Crystal	Symmetry	System	Functional	Remark	Result	measured
Al2 Fe4 Tb1	P4₂/mnm	-	PBE	-	heat of formation -0.15 eV/atom	-
Fe1 Ga1 O3	R3̄	uniaxial [11̄00] strain of -4.5%, laterally clamped	PBEsol	-	maximum atom-resolved spin moment 3.808 μ_B; strain energy 23.98 meV atom⁻¹; axial stress under uniaxial loading (tensile positive) -17.29 GPa	unstrained Fe1 Ga1 O3 (Pna21): ordered moment = 4.5 μB (for Fe, Fe2 site)
arsenic	-	2D sheet	r²SCAN	-	mean 2D Young's modulus 58.97 N/m	-
cobalt monoantimonide	P6₃/mmc	in the CoAs lattice	AM05	-	D(E) averaged from about 0.2 eV below to about 0.2 eV above E_F 0.463 states/eV per atom; average v_F 6.474 10⁵ m/s; maximum atom-resolved spin moment 0.000 μ_B	-
Re1 S4 W1	P6̄m2	-	MACE-MPA-0 (machine-learned potential)	doubtful: it includes the strain energy of another functional's geometry	heat of formation -0.57 eV/atom	-
Pb1 Sb2 Te4	R3̄m	(0001)-plane biaxial strain: +3%	LDA	-	V/N 32.4 Å³/atom	-
Ge2 Sb4 Se1 Te7	Cm	ε_[010] = -1.6%, uniaxial	r2SCAN+rVV10	-	strain energy 1.507 meV atom⁻¹; axial stress under uniaxial loading (tensile positive) -1.004 GPa	-
pyrite-type HInO₂	-	initialized in the P213 phase	LDA	-	ΔE (vs. Pmn21 phase) 28.35 meV atom⁻¹	-